| Crystal | Space group | System | Method | Remark | Result | measured |
|---|---|---|---|---|---|---|
| Ba2BiSbO6 | Fm-3m | -2% uniaxial strain along [111] | SevenNet-0 (machine-learned potential) | - | strain energy per atom 2.577 meV per atom; uniaxial stress σ (positive in tension) -2.562 GPa | - |
| BaCaTi2O6 | Fm-3m | on the lattice of BaSrTi2O6 | PBE | - | effective mass of electrons 0.56 mₑ | - |
| B2 RuHf | - | - | PBEsol | - | DOS within ~0.2 eV of E_F 0.233 states/eV per atom; average Fermi velocity 7.158 10⁵ m/s; polycrystalline shear modulus in the Voigt-Reuss-Hill approximation 103.5 GPa; modulus of elasticity (Hill average) 267.5 GPa; c11 396.6 GPa; c12 123.0 GPa | - |
| InGaAl2O6 | R3 | -0.8% uniaxial strain along [0001] | SevenNet-l3i5 (machine-learned potential) | - | mean atomic volume 10.1 Å³ per atom | - |
| In3GaSe3S | P3m1 | +1.6% biaxial strain in the (0001) plane, other dimensions held | PBE+D3(BJ) | - | frequency of the lowest Γ-point optical mode (negative values denote imaginary frequencies) 17.54 cm⁻¹ | - |
| KLaSn2O6 | P4/mmm | - | LDA | - | effective mass of electrons 0.23 mₑ | - |
| MgZn5O6 | P3m1 | +2% uniaxial strain along [1-100] | LDA | - | calculated E_g (direct) 0.880 eV | - |
| cubic perovskite strontium hafnate | - | at 3 GPa | rSCAN | - | effective mass of electrons 0.47 mₑ | - |
| AsAlN2 | P3m1 | - | PBEsol | - | mean atomic volume 13.6 Å³ per atom | - |
| Y2MnFeO6 | P4/mmm | - | PBE | - | magnetization M 0.60 μ_B/atom | - |
| SnHfMoSe6 | P3m1 | - | rev-vdW-DF2 | - | mass per unit volume 6.760 g/cc; mean nearest-neighbour distance 2.653 Å; length of lattice vector a 3.664 Å; c 18.32 Å; ⟨d_NN⟩ (Hf site, 6-fold coordination) 2.661 Å | - |
| NiCo3Si8 | Cmmm | +1.6% biaxial strain in the (010) plane | PBE | - | DOS within ~0.4 eV of E_F 0.278 states/eV per atom; strain energy per atom 4.125 meV per atom; mean in-plane normal stress in the tension-positive convention 3.228 GPa | - |
| PtCu2Al | C2/m | +2% uniaxial strain along [100], other dimensions held | PBEsol | - | DOS within ~0.2 eV of E_F 0.301 states/eV per atom; average Fermi velocity 8.444 10⁵ m/s | - |
| Sr2MgMoO6 (strontium magnesium molybdate) | I4/m | - | revPBE | - | calculated E_g (direct) 2.344 eV | band gap = 2.7 eV (powder, diffuse reflectance) |
| YAlSe3 | Pm-3m | at 2.5 GPa | SevenNet-l3i5 (machine-learned potential) | - | frequency of the lowest Γ-point optical mode (negative values denote imaginary frequencies) -126.7 cm⁻¹ | - |
| HfNiAl | P-62m | - | PBE | - | DOS within ~0.2 eV of E_F 0.432 states/eV per atom | - |
| TaNbC2 | P4/mmm | - | PET-OMAD-S (machine-learned potential) | - | bulk modulus B 290 GPa | - |
| CoNiSi2 | Pmn21 | - | LDA | - | mean atomic volume 11.4 Å³ per atom | - |
| Ba2HfTiO6 | P4/mmm | at 1.5 GPa | PET-OMat-S+D3(BJ) (machine-learned potential) | - | mean atomic volume 13.6 Å³ per atom | - |
| ZrReS4 | P-6m2 | - | rev-vdW-DF2 | - | mean atomic volume 20.0 Å³ per atom | - |
| SnO2 (tin dioxide) | - | two-dimensional (2D) nanosheet, +2% uniaxial strain in its plane, at right angles to a shortest lattice vector, other dimensions held | PBE | doubtful | harmonic mean of the directional hole effective masses 3.594 mₑ | - |
| W3GaN | Pm-3m | - | PBE | - | E_form 0.13 eV/atom | - |
| cubic calcium zirconate | Pm-3m | - | r2SCAN | - | frequency of the lowest Γ-point optical mode (negative values denote imaginary frequencies) -172.5 cm⁻¹ | - |
| MoSSe | P-6m2 | +2% uniaxial strain along [11-20] | LDA | - | harmonic mean of the directional hole effective masses 0.767 mₑ | - |
| Rb2AgSbO4 | P21/m | - | PBEsol | - | calculated E_g (direct) 1.039 eV | - |
| Zn3Sb2 (trizinc diantimonide) | Pn-3m | at 1.5 GPa | WC | - | mean atomic volume 24.1 Å³ per atom | - |
| wurtzite cadmium oxide | - | - | PBE | - | Θ_D (elastic) 227.5 K | CdO (NaCl type, Fm-3m): Debye temperature = 255 K (298 K, diffraction, X-ray Debye-Waller factors) |
| Sn4S3Se5 | P3m1 | - | PBE+D3(BJ) | - | DOS within ~0.4 eV of E_F 0.385 states/eV per atom | - |
| BiVBr6 | - | two-dimensional (2D) nanosheet, +3% uniaxial strain along a shortest lattice vector, other dimensions held | SevenNet-l3i5 (machine-learned potential) | - | strain energy per atom 2.072 meV per atom; uniaxial membrane stress (negative in compression) 0.419 N/m | - |
| NaSbMn2O6 | P4mm | - | PBE+U | - | length of lattice vector a 5.336 Å; c 4.154 Å | - |
| BiGe2InTe5 | P3m1 | - | LAK | doubtful: the gap is so narrow that the bands may be inverted | effective mass of electrons 0.15 mₑ | - |
| matlockite-type SrFCl | P4/nmm | -1.5% uniaxial strain along [100] | PBEsol | - | effective mass of electrons 0.54 mₑ | - |